| crystal | symmetry | theory | result | experimental value |
|---|---|---|---|---|
| La$_{2}$NiOsO$_{6}$ | P2$_{1}$/c, #14 | DFT (r2SCAN) | calculated direct band gap 0.55 eV | - |
| TlAg3Se2 | P-3m1 | DFT-PBE | calculated direct band gap 1.52 eV | - |
| NaZn$_{4}$As$_{3}$ | R$\bar{3}$m, #166 | hybrid DFT (HSE06) | calculated direct band gap 0.80 eV | - |
| KMg4BiP2 | R-3m | r²SCAN+rVV10 | calculated direct band gap 1.55 eV | - |
| KBr | P6$_{3}$/mmc, #194 | DFT-PBE | calculated direct band gap 4.14 eV | KBr (Fm-3m): band gap = 7.4 eV |
| CaSO$_{4}$ | I4$_{1}$/amd, #141 | DFT-PBE | calculated direct band gap 5.74 eV | - |
| NaBi3O4Cl2 | Amm2 | r²SCANh | calculated direct band gap 3.86 eV; density ρ 7.09 g cm⁻³; E$_{compound}$ − E$_{competing}$ phases -25 meV per atom | NaBi3O4Cl2 (alloy, I4/mmm): band gap = 3.04 eV (UV-vis diffuse reflectance) |
| CaPtF$_{6}$ | R$\bar{3}$, #148 | hybrid DFT (HSE06) | calculated direct band gap 4.97 eV | - |
| ScHf$_{3}$N$_{5}$ | Cm, #8 | hybrid DFT (HSE06) | calculated direct band gap 2.04 eV | - |
| CaSc$_{3}$SbTe$_{4}$ | P2$_{1}$/m, #11 | hybrid DFT (HSE06) | calculated direct band gap 0.49 eV | - |
| BaPtSc$_{2}$S$_{6}$ | P$\bar{1}$, #2 | hybrid DFT (HSE06) | calculated direct band gap 2.42 eV | - |
| K$_{2}$C$_{3}$O$_{7}$ | C2, #5 | hybrid DFT (HSE06) | calculated direct band gap 7.11 eV | - |
| Bi$_{2}$Cd$_{2}$Zr$_{3}$S$_{11}$ | P$\bar{3}$m1, #164 | hybrid DFT (HSE06) | calculated direct band gap 1.74 eV | - |
| CsCoScSe3 | Cmcm | hybrid DFT (HSE06) | calculated direct band gap 2.11 eV | - |
| Lu$_{2}$TeO$_{6}$ | P4$_{2}$/mnm, #136 | hybrid DFT (HSE06) | calculated direct band gap 4.70 eV; density ρ 8.10 g cm⁻³; E$_{compound}$ − E$_{competing}$ phases 52 meV per atom | - |
| Na2LiGaP2 | P-4m2 | HSEsol | calculated direct band gap 1.33 eV; density ρ 2.83 g cm⁻³; E$_{compound}$ − E$_{competing}$ phases 30 meV per atom | - |
| chalcopyrite ZnGeN$_{2}$ | - | hybrid DFT (HSE06) | calculated direct band gap 3.04 eV | ZnGeN2 (Pna21): band gap = 3.42 eV (powder) |
| K2BaP6 | P6/mmm | hybrid DFT (HSE06) | calculated direct band gap 1.90 eV | - |
| Pb$_{2}$HgCl$_{6}$ | Pmc2$_{1}$, #26 | hybrid DFT (HSE06) | calculated direct band gap 3.40 eV | - |
| K$_{3}$NiS$_{3}$ | C2/m, #12 | DFT (r2SCAN) | calculated direct band gap 0.95 eV | - |
| SbAs$_{3}$Se$_{6}$ | Pm, #6 | hybrid DFT (HSE06) | calculated direct band gap 0.58 eV | - |
| NaNbO$_{3}$ | Pna2$_{1}$, #33 | hybrid DFT (HSE06) | calculated direct band gap 3.88 eV | NaNbO3 (Pbcm): smallest direct gap = 4.45 eV (295 K, spectroscopic ellipsometry) |
| Cd2MnWO6 | R3 | r²SCAN+U | calculated direct band gap 1.95 eV | - |
| AuAlSe$_{2}$ | P4$_{2}$/m, #84 | HSEsol | calculated direct band gap 3.97 eV; calculated band gap including spin-orbit coupling 3.43 eV; density ρ 5.57 g cm⁻³; E$_{compound}$ − E$_{competing}$ phases 32 meV per atom | - |
| AgTaS$_{2}$ | P6$_{3}$mc, #186 | hybrid DFT (HSE06) | calculated direct band gap 1.00 eV | - |
| cubic Ba2BiTaO6 | Fm-3m | hybrid DFT (HSE06) | calculated direct band gap 3.72 eV | Ba2BiTaO6 (R-3): band gap = 3.2 eV (film, 40 nm, optical absorption) |
| PtIrF$_{8}$ | P2$_{1}$, #4 | DFT-PBE | calculated direct band gap 0.14 eV | - |
| Rb$_{2}$PdC$_{2}$ | P$\bar{3}$m1, #164 | hybrid DFT (HSE06) | calculated direct band gap 2.42 eV | smallest direct gap = 2.77 eV (powder, diffuse reflectance) |
| CsRb$_{2}$As | P$\bar{3}$m1, #164 | hybrid DFT (HSE06) | calculated direct band gap 0.70 eV | - |
| Lu$_{2}$S$_{3}$ | Pnma, #62 | hybrid DFT (HSE06) | calculated direct band gap 1.48 eV | - |
| RbTlSe$_{2}$ | I4/mcm, #140 | hybrid DFT (HSE06) | calculated direct band gap 1.99 eV | - |
| Rb$_{2}$Y$_{2}$SnS$_{6}$ | P$\bar{3}$1m, #162 | hybrid DFT (HSE06) | calculated direct band gap 2.54 eV | - |